Calculated properties

Q: What does HSE06@PBE give for ordered WSe₀.₅Te₁.₅ in P3m1, no. 156 (at 3 GPa)?
A: The calculated minimum vertical band gap is 1.484 eV.

Task: estimate the LAK result for a sheet of Al8Te2Se5S.
Answer: calculated E_gap 2.31 eV

Task: estimate the DFT-PBEsol result for ordered Zr₀.₅Ti₀.₅N in P4/mmm, no. 123 (-0.8% biaxial strain in the (001) plane).
Answer: density of states N(E) averaged over approximately EF ± 0.2 eV 0.399 states/eV per atom, Fermi-surface average of vF 7.560 10⁵ m/s, strain energy 3.145 meV atom⁻¹ and average of the two in-plane principal stresses (tension taken as positive) -5.706 GPa

Task: estimate the DFT-PBEsol result for 8H-SiC (started as P63mc).
Answer: B0 222 GPa
As measured, SiC (3C, F-43m) has a bulk modulus of 227 GPa (Raman).

Q: What does DFT-PBE give for CsCl-type CoSi in Pm3̄m, no. 221?
A: The total magnetic moment per atom is 0.28 Bohr magnetons per atom.

Q: What does GFN1-xTB (tight binding) give for TiO₂-II (+2% uniaxial strain along [010])?
A: The direction-averaged hole mass mh (harmonic mean) is 1.105 m_0, the strain energy is 1.768 meV atom⁻¹ and the uniaxial stress σ (positive in tension) is 3.136 GPa.
Experimentally, unstrained TiO2 (anatase, I41/amd) has a hole mass of 0.8 m_e (298 K).

Task: estimate the revTPSS result for ordered Sn₁.₅Si₁.₅N₄ in Pm, no. 6 (+2.4% biaxial strain in the (010) plane) (remark: doubtful).
Answer: direction-averaged hole mass mh (harmonic mean) 1.780 m_0

Task: estimate the DFT-PBE result for WV₃O₈ in Pmmm, no. 47.
Answer: lattice parameter a 2.865 angstrom, lattice parameter b 6.574 angstrom, length of lattice vector c 6.665 angstrom, crystal density 6.146 g/cm^3, mean nearest-neighbor separation 1.945 angstrom and distance from tungsten to the closest atom in its first coordination shell 1.926 angstrom

Task: estimate the DFT-PBE result for AlTaO₄ in C2/m, no. 12 (-3% biaxial strain in the (001) plane).
Answer: calculated E_gap 4.07 eV

Task: estimate the PET-OMat-S (machine-learned potential) result for Hf₃TiNb₂N₆ in P3̄m1, no. 164.
Answer: volume 11.2 Å^3/atom

Q: What does DFT-PBEsol give for double perovskite Ba₂CaOsO₆ (+2.25% biaxial strain in the (111) plane)?
A: The volume is 14.9 Å^3/atom.
Measurements on unstrained Ba2CaOsO6 (Fm-3m) find a volume of 14.60 Å³/atom (diffraction).

Task: estimate the DFT (LDA) result for CuO in P4₂/mmc, no. 131.
Answer: density of states N(E) averaged over approximately EF ± 0.2 eV 0.549 states/eV per atom, Fermi-surface average of vF 3.034 10⁵ m/s, G_VRH 18.37 GPa, Young's modulus (Voigt–Reuss–Hill average) 53.38 GPa, elastic constant C11 251.7 GPa and elastic constant C12 101.2 GPa
In experiments on CuO (C2/c), the shear modulus is 47 GPa (polycrystal, measured elastic data extrapolated to full density) and the Young's modulus is 125 GPa (polycrystal, measured elastic data extrapolated to full density).